| Crystal | Space group | Case | Theory | Remark | Result | expt. |
|---|---|---|---|---|---|---|
| Ge5Sn | I-4m2 | - | PET-OMAD-S (machine-learned potential) | - | lattice thermal conductivity at 300 K, averaged over x, y and z 17.27 W/m-K; lattice thermal conductivity perpendicular to the c axis at 300 K 19.23 W/m-K; κL,c(300 K) 13.37 W/m-K; direction-averaged lattice contribution to the thermal conductivity at 300 K with every element isotopically pure 18.37 W/m-K | - |
| Ca2Sn3Al | Cm | - | MACE-MPA-0 (machine-learned potential) | - | GH 13.07 GPa; Young's modulus (Voigt–Reuss–Hill average) 35.48 GPa; Voigt-Reuss-Hill Poisson ratio ν_VRH 0.358; isotropic aggregate VP 3.557 km s⁻¹; vt (polycrystal) 1.674 km s⁻¹; θD from elastic constants 185.8 K | - |
| Ni5PdB6 | Cm | - | hybrid DFT (HSE06) | - | theoretical band-gap energy 0.0 eV | - |
| HfTaAsP | P-6m2 | - | DFT-LDA | - | density of states N(E) averaged over approximately EF ± 0.2 eV 0.425 states/eV per atom | - |
| SrLaPd2Sb2 | P-3m1 | - | DFT (PBEsol) | - | formation energy per atom -1.0 eV per atom | - |
| diindium pentatelluride | #12 | +2.25% uniaxial strain along [010], other dimensions held | r2SCAN+D3(BJ) | - | nearest-neighbor distance averaged over all atoms 2.823 angstrom; smallest first-neighbour distance of tellurium 2.745 angstrom; maximum distance from Te to its first-shell neighbors 3.059 angstrom | - |
| emplectite (CuBiS2) | - | -2.4% uniaxial strain along [001], other dimensions held | sX-LDA | - | theoretical minimum direct band gap 1.412 eV | unstrained CuBiS2 (Pnma): band gap = 1.65 eV (approximate value) |
| ScAu5 | #189 | - | DFT (r2SCAN) | - | formation energy per atom -0.4 eV per atom | - |
| BaCdPH | #186 | on the lattice of BaCaPH | HISS | - | theoretical minimum direct band gap 1.651 eV | - |
| Na5LiCl3Br3 | #1 | - | hybrid DFT (HSE06) | - | formation energy per atom -1.8 eV per atom | - |
| CsRbHOCl | #1 | - | HISS | - | theoretical minimum direct band gap 5.621 eV | - |
| NiAs-type barium oxide | #194 | - | B3PW91 | - | theoretical minimum direct band gap 4.229 eV | BaO (NaCl type, Fm-3m): smallest direct gap = 3.98 eV (single crystal, 2 K, direct gap at X point) |
| BaCdCuAs2 | #119 | - | hybrid DFT (HSE06) | - | theoretical band-gap energy 0.0 eV | - |
| Be2Zn2SeTe3 | #8 | - | DFT (PBEsol) | - | conduction-band effective mass 0.19 mₑ | - |
| InAl4N5 | I-4 | - | DFT (PBEsol) | - | minimum optical phonon frequency ω_min at the Γ point (imaginary modes negative) 196.6 cm⁻¹; average ε∞ 5.200; lattice thermal conductivity at 300 K, averaged over x, y and z 72.65 W/m-K; lattice thermal conductivity perpendicular to the c axis at 300 K 75.04 W/m-K; κL,c(300 K) 67.87 W/m-K; direction-averaged lattice contribution to the thermal conductivity at 300 K with every element isotopically pure 72.87 W/m-K | Al0.8In0.2N (alloy, P63mc): electronic permittivity = 4.8 (film, along c, 300 K, spectroscopic ellipsometry) |
| Mg5TeSe4 | Immm | - | DFT (PBEsol) | doubtful | average ε∞ 7.178; n∞ (orientational average) 2.679 | - |